{"formula": "YTe2I2", "case": "ultrathin sheet", "xc": "r2SCAN+SOC", "electron affinity [eV]": 4.5}
{"formula": "Cs2TlBiF6", "sg": "Fm-3m", "xc": "PBE0", "theoretical smallest direct gap [eV]": 4.107}
{"formula": "ZrW2TiSi4", "sg": "Pmm2", "case": "16 GPa", "xc": "LAK", "density of states within about 0.2 eV of the Fermi level [states/eV per atom]": 0.308}
{"formula": "SnReS4", "sg": "P-6m2", "xc": "PBE+D3(BJ)", "density of states within about 0.2 eV of the Fermi level [states/eV per atom]": 0.378}
{"formula": "Zn4S3Se", "sg": "P3m1", "xc": "revPBE+D3", "volume [Å³/atom]": 20}
{"formula": "ScV2N2Cl", "sg": "P-6m2", "xc": "TPSS", "density of states within about 0.2 eV of the Fermi level [states/eV per atom]": 0.744}
{"formula": "Ga2TeS", "sg": "R-3m", "xc": "MACE-MPA-0 (machine-learned potential)", "volume [Å³/atom]": 23}
{"formula": "HgBr2", "sg": "P4_2/nmc", "case": "-3% isotropic strain within the (001) plane", "xc": "GW (G0W0@PBE)", "theoretical smallest direct gap [eV]": 2.463, "measured": "unstrained HgBr2 (Cmc21): band gap 3.6 eV (diffuse reflectance)"}